Simulation summary

## ordered GaTe0.5Se0.5 (R3m), two-dimensional crystal, 1 monolayer
PBE+D3(BJ) results
heat of formation: -0.3 eV atom⁻¹

## D023 Al3Zr (I4/mmm)
PBEsol results
heat of formation: -0.5 eV atom⁻¹
measured: formation enthalpy -206.4 kJ/mol (D023 tetragonal (tI16), 298 K, solution calorimetry in liquid Al)